| Compound | Space group | System | Functional | Remark | Result | measured |
|---|---|---|---|---|---|---|
| BiAsO3 | P21/m | - | DD-r2SCANH with spin-orbit coupling | - | DD-r2SCANH minimum direct gap minus fundamental gap 0.08 eV | - |
| NaCu2TaS4 | P-42m, tetragonal | - | r2SCAN+rVV10 | - | magnetization M 0.00 Bohr magnetons per atom | - |
| cubic potassium bismuthide | - | - | r2SCAN | - | volume per atom 39.8 Å³ per atom | K3Bi (P63/mmc): volume 45.17 Å³/atom (diffraction) |
| SrAuSb | P6_3/mmc, hexagonal | - | r2SCAN | - | volume per atom 28.3 Å³ per atom | volume 27.40 Å³/atom (diffraction) |
| TlZn(CN)3 | R-3c | - | HSE06 | - | calculated electronic band gap 4.81 eV | - |
| ZnGa2GeO6 | R3, rhombohedral | - | HSE06 | - | E_form -1.75 eV atom⁻¹ | - |
| KPb(CO3)F | P-6m2, hexagonal | - | r2SCAN | - | E_form -1.92 eV atom⁻¹ | - |
| NaAlSeS | Pna2_1, orthorhombic | - | r2SCAN+rVV10 | - | static dielectric constant 6.7 | - |
| KZnSiP2 | C2/m, monoclinic | - | r2SCAN | - | magnetization M 0.00 Bohr magnetons per atom | - |
| Pt5InSi | P4/mmm, tetragonal | - | linear response in r2SCAN | - | r2SCAN electron-phonon coupling strength 0.30 | - |
| SrTeS2 | P-421m | start: r²SCAN | G0W0 from r2SCAN | - | lowest direct QP gap from one-shot GW starting from r2SCAN 2.34 eV; offset of the smallest direct gap above the band gap in G0W0 starting from r2SCAN 0.09 eV | - |
| HgAsO3 | P6_3/mcm, hexagonal | - | r2SCAN+rVV10 | - | conduction-band effective mass 0.22 m_e | - |
| Ni5Be3Si4 | R-3m, rhombohedral | - | r2SCAN | - | E_form -0.46 eV atom⁻¹ | - |
| AgNbCl6 | C2 | - | r2SCAN+rVV10 | - | E_form -1.32 eV atom⁻¹ | - |
| Sr3W2O9 | R-3c, rhombohedral | - | r2SCAN | without LO-TO splitting | highest Γ-point phonon frequency 881 cm⁻¹ | - |
| RbYbBr3 | Pnma, orthorhombic | - | r2SCAN | - | crystallographic density Dx 4.71 g/cc; formation energy with respect to competing phases -18 meV per atom; cohesive energy 3.50 eV atom⁻¹ | - |
| Nb5Te4 | I4/m, tetragonal | - | r2SCAN+rVV10 | - | solar-weighted absorptance of a planar surface 47 %; red-green coordinate a* minus yellow-blue coordinate b* -4 | - |
| Li3Ba2F7 | P-42_1m, tetragonal | - | HSE06 | - | calculated electronic band gap 8.70 eV | - |
| LaAu4 | I4/mmm | - | r2SCAN+rVV10 | - | crystallographic density Dx 14.43 g/cc; total DOS at the Fermi energy 0.30 per eV per atom | - |
| ordered CdTe0.5Se0.5 | P-4m2, tetragonal | - | r2SCAN+rVV10 | - | volume per atom 31.4 Å³ per atom | - |
| ZnSbBr4 | P-42c, tetragonal | - | r2SCAN+rVV10 | - | crystallographic density Dx 4.49 g/cc; formation energy with respect to competing phases 49 meV per atom; cohesive energy 2.49 eV atom⁻¹; total DOS at the Fermi energy 0.05 per eV per atom | - |
| cesium hexachlorotantalate (CsTaCl6) | R-3, rhombohedral | - | r2SCAN+rVV10 | - | crystallographic density Dx 3.87 g/cc; formation energy with respect to competing phases 7 meV per atom; cohesive energy 4.04 eV atom⁻¹ | - |
| beta-zirconium nitride bromide | - | - | r2SCAN+rVV10 | - | E_form -1.94 eV atom⁻¹ | - |
| Sn2TeI2 | P-3m1, trigonal | - | r2SCAN, of the electrons alone | - | refractive index n 3.205; birefringence magnitude 1.029 | - |
| Cd2ZnGe3O9 | P-3, trigonal | - | r2SCAN | - | E_form -1.67 eV atom⁻¹ | - |
| AgAsSe2 | Cc, monoclinic | - | r2SCAN+rVV10 | - | crystallographic density Dx 6.18 g/cc; cohesive energy 3.03 eV atom⁻¹ | - |
| NaSi2N3 | Imm2 | - | HSE06 | - | calculated electronic band gap 4.23 eV | - |
| Ir3Te4 | C2/m, monoclinic | - | r2SCAN+rVV10 | - | crystallographic density Dx 11.43 g/cc; cohesive energy 4.88 eV atom⁻¹; total DOS at the Fermi energy 0.274 per eV per atom | - |
| LiLuCo2B8 | Amm2 | - | PBEsol, at 300 K with vibrations | - | PBEsol volume at 300 K including vibrational effects 8.61 Å³ per atom | - |
| CsAlF4 | P-62m | - | r2SCAN | - | magnetization M 0.00 Bohr magnetons per atom | - |
| ordered ReSe1.5S0.5 | P-1, triclinic | gap: HSE06, wavelength: 589, thickness: 500 | r2SCAN+rVV10 | - | calculated Kane energy EP of the lowest direct interband transition 0.20 eV | - |
| BaMg2NiH8 | R-3m, rhombohedral | - | r2SCAN+rVV10 | - | crystallographic density Dx 3.47 g/cc; cohesive energy 2.79 eV atom⁻¹ | - |